First-principles data

HSE06@PBE predicts that the rubidium silver chloride RbAgCl2 [#164] has a calculated smallest direct gap of 4.143 eV. DFT-PBEsol predicts that Li3PS4 [I-42m] (+1% uniaxial strain along [110]) (remark: doubtful) has a mean electron effective mass of 1.19 m_e. MS2 gives MnAu3B2C2 [#187] a density of states within about 0.2 eV of the Fermi level of 0.426 states/eV per atom. DFT-PBE predicts that Cu3Au-type MnPd3 has a volume of 15.1 Å³/atom. Measurements on MnPd3 (I4/mmm) find a volume of 14.83 Å³/atom (diffraction). r2SCAN+rVV10 predicts that the cobalt tungsten rhenium oxide Co2WReO8 [#3] (remark: doubtful) has a net magnetic moment of 0.42 μB/atom. MACE-MPA-0 (machine-learned potential) predicts that Zr3Si3N8 [P-6] (remark: without LO-TO splitting) has a highest zone-center phonon frequency of 767 cm-1. PET-OMat-S (machine-learned potential) gives rhombohedral Sb [#166] (remark: without LO-TO splitting) a highest zone-center phonon frequency of 149 cm-1. When it is measured, the highest zone-centre phonon is 149.2 cm⁻¹ (rhombohedral beta-phase (grey arsenic type), Raman spectroscopy). MACE-MPA-0 (machine-learned potential) gives the niobium zirconium oxide NbZr2O6 [#71] (at 4 GPa) a volume of 10.9 Å³/atom. SevenNet-0 (machine-learned potential) predicts that KNaP2O6 [R3] has a lowest optical phonon at the zone centre (negative if imaginary) of 158.1 cm⁻¹. SevenNet-l3i5 (machine-learned potential) predicts that the barium strontium titanium selenide BaSrTi2Se6 [#123] has a lowest optical phonon at the zone centre (negative if imaginary) of -85.01 cm⁻¹. DFT-PBE gives Al3P2As [#156] an elastic constant C13 of 38.81 GPa, an elastic constant C33 of 154.2 GPa, an elastic constant C44 of 39.33 GPa, a Poisson's ratio (Hill average) of 0.258, a Vickers hardness (empirical estimate) of 6.730 GPa and a longitudinal speed of sound in a polycrystal of 7.017 km/s. hybrid DFT (HSE06) gives FeSi-type RuSi [P213] (remark: doubtful: the step to a band edge, which was taken from another method's bands, may not hold here) a calculated band gap of 0.64 eV. As measured, it has a band gap of 0.26 eV (electrical transport). SevenNet-l3i5 (machine-learned potential) predicts that Sr2HfSi2O8 [P4bm] (remark: without LO-TO splitting) has a highest zone-center phonon frequency of 1018 cm-1. DFT-PBEsol gives the scandium indium gallium nitride ScInGaN3 [#44] (+1.2% biaxial strain in the (001) plane) a calculated band gap of 1.10 eV. SevenNet-l3i5+D3(BJ) (machine-learned potential) predicts that the indium gallium sulfide InGaS2 [#160] has an elastic constant C44 of 3.24 GPa and a Poisson's ratio (Hill average) of 0.349. DFT-PBEsol predicts that Hf2CN [#123] (-2.4% biaxial strain in the (001) plane) has a density of states within about 0.2 eV of the Fermi level of 0.214 states/eV per atom, a mean Fermi velocity of 9.146 10⁵ m/s, an energy relative to the unstrained cell of 31.19 meV/atom and a mean in-plane stress, positive in tension of -18.73 GPa.